Simulation summary

With PBE+D3, we obtain for zinc-blende AlP (+2% biaxial strain parallel to (001), zero out-of-plane strain) a mean electronic relative permittivity of 8.190, a long-wavelength refractive index (mean over directions) of 2.862 and a birefringence (extraordinary less ordinary index) of -0.019. When unstrained AlP (sphalerite, F-43m) is measured, the electronic permittivity is 7.5 (derived from refractive index measurements). When unstrained AlP (zincblende, F-43m) is measured, the refractive index is 3 (300 K).

With PBE+D3(BJ), we obtain for ordered AgCl0.25I0.75 (P3m1) (remark: doubtful) a mean electronic relative permittivity of 5.335.

Calculations on ScN (F-43m) (using the InN cell parameters) with DFT (PBE) yield a mean electronic relative permittivity of 6.628. Experimentally, ScN (Fm-3m) has an electronic permittivity of 8.3 (film, spectroscopic ellipsometry).

Calculations on rock-salt RbCl (Fm-3m) with DFT (PBE) yield a mean electronic relative permittivity of 2.282, a long-wavelength refractive index (mean over directions) of 1.510 and a birefringence (extraordinary less ordinary index) of 0.000. In experiments on it, the electronic permittivity is 2.19 (rock-salt, square of optical refractive index) and the refractive index is 1.494 (powder, at 589 nm, grain immersion in white light).

Calculations on GaAl2As3 (I-4m2) (+2% biaxial strain in the (001) plane) with DFT (PBE) (remark: doubtful) yield a mean electronic relative permittivity of 11.49.

Calculations on ZrO2 (P42/nmc) with DFT (PBEsol) yield a mean electronic relative permittivity of 5.546, a long-wavelength refractive index (mean over directions) of 2.355 and a birefringence (extraordinary less ordinary index) of -0.157. As measured, it has an electronic permittivity of 4.9 (tetragonal, orientation average). As measured, ZrO2 (baddeleyite, P21/c) has a size of the birefringence of 0.07 (single crystal, at 589 nm). As measured, ZrO2 (tetragonal, P42/nmc) has a refractive index of 2.05 (film, visible region, approximate).

With DFT (PBE), we obtain for Al3As2Sb (P3m1) (remark: doubtful) a mean electronic relative permittivity of 10.75 and a long-wavelength refractive index (mean over directions) of 3.279.

With r2SCAN meta-GGA, we obtain for rock-salt AgCl (input structure in space group P21/m) a mean electronic relative permittivity of 4.523, a long-wavelength refractive index (mean over directions) of 2.127 and a birefringence (extraordinary less ordinary index) of 0.000. As measured, it has an electronic permittivity of 4 (NaCl type, infrared reflectivity oscillator fit) and a refractive index of 2 (infrared).